r2SCANh predicts that zincblende AlAs has a TO phonon at Γ of 361 cm⁻¹. Experimentally, it has a zone-centre TO phonon of 361 cm⁻¹. rev-vdW-DF2 predicts that KNbO3 (Pm-3m) has a formation energy of -2.71 eV/atom. Experiment gives KNbO3 (orthorhombic perovskite, Amm2) a formation enthalpy of -1336 kJ/mol (powder, 298 K, oxide melt solution calorimetry with thermochemical cycle). r2SCAN0 predicts that CoSb3 skutterudite has a calculated band gap of 1.38 eV. As measured, it has a band gap of 0.2 eV (skutterudite, approximate value). BEEF-vdW predicts that Cs2AgSbCl6 double perovskite has a formation energy of -1.46 eV/atom. revTPSS gives antifluorite Rb2O (Fm-3m) a formation energy of -0.91 eV/atom. Measurements on it find a formation enthalpy of -78.9 kcal/mol (marked doubtful in source). optB86b-vdW gives orthorhombic BaZn2As2 a calculated least direct gap of 0.26 eV. rVV10 predicts that cubic perovskite BaZrO3 (remark: the highest polar mode's) has a TO phonon at Γ of 491 cm⁻¹. MACE-MPA-0 (a learned potential that was trained on PBE), at its own relaxed structure and not DFT's predicts that B4C (Cm) has a volume of 7.3 Å³/atom. r2SCAN+D3 predicts that ZrTe3O8 (Ia-3) has a volume of 14.9 Å³/atom. In the lab, it shows a volume of 15.06 Å³/atom (293 K, diffraction). HSE gives rock-salt LiCl (Fm-3m) a volume of 16.8 Å³/atom. Experiment gives LiCl (Fm-3m) a volume of 17.00 Å³/atom (diffraction). r2SCAN with spin-orbit coupling gives t-Te (lattice parameters and atomic positions from r2SCAN+rVV10) a calculated band gap of 0.14 eV. Experiment gives it a band gap of 0.33 eV (0 K). G₀W₀@PBE gives sphalerite ZnSe (r2SCAN-optimized structure) a calculated band gap of 2.47 eV. Experiment gives it a band gap of 2.82 eV (zincblende, 0 K). HSE06+D3 predicts that cubic CaZrO3 (Pm-3m) has a formation energy of -3.31 eV/atom. In the lab, CaZrO3 (perovskite, Pnma) shows a formation enthalpy of -1766.9 kJ/mol (298.15 K). AM05 gives half-Heusler HfCoSb an elastic constant C33 of 304 GPa, an elastic constant C44 of 80.5 GPa and an elastic constant C66 of 80.5 GPa. PBE0 gives MnSiO3 (P2_1/c) a spin moment of Mn of 4.24 μB. LAK gives Ti2InC MAX phase (remark: without LO-TO splitting) a highest zone-center phonon of 632 cm-1. revPBE gives UB2 (P6/mmm) a formation energy of -0.59 eV/atom. Experiment gives it a formation enthalpy of -39.3 kcal/mol, or -0.568 eV/atom (298 K). BLYP gives RhGa3 (P4_2/mnm) a volume of 19.3 Å³/atom. As measured, RhGa3 (Cmc21) has a volume of 15.56 Å³/atom (diffraction). DD-RSH-CAM with spin-orbit coupling gives chalcopyrite ZnGeAs2 (r2SCAN-optimized structure) a calculated least direct gap of 1.09 eV. In the lab, ZnGeAs2 (I-42d) shows a band gap of 1.15 eV. LDA gives rock-salt BaS (Fm-3m) a formation energy of -2.19 eV/atom. In the lab, BaS (Fm-3m) shows a formation enthalpy of -460 kJ/mol (298 K, tabulated standard enthalpy). r2SCAN+D4 gives rocksalt RbI (remark: without LO-TO splitting) a highest zone-center phonon of 78 cm-1. As measured, RbI (Fm-3m) has a highest zone-centre phonon of 76 cm⁻¹ (film, far-infrared transmission). r2SCAN+rVV10 gives CsGdHgSe3 (Cmcm) a volume of 31.2 Å³/atom. Measurements on it find a volume of 30.58 Å³/atom (153 K, diffraction). GGA-PBEsol gives Rh2TiSn (I4/mmm) a lattice constant c of 7.310 Å. rev-vdW-DF2 gives gamma-CuI (F-43m) an isotropic shear modulus of 14.1 GPa, an isotropic Young's modulus of 38.0 GPa, an isotropic Poisson's ratio of 0.351, an elastic constant C11 of 53.3 GPa, an elastic constant C12 of 37.3 GPa and an elastic constant C13 of 37.3 GPa. As measured, it has a C11 of 45.1 GPa (sphalerite) and a C12 of 30.7 GPa (sphalerite).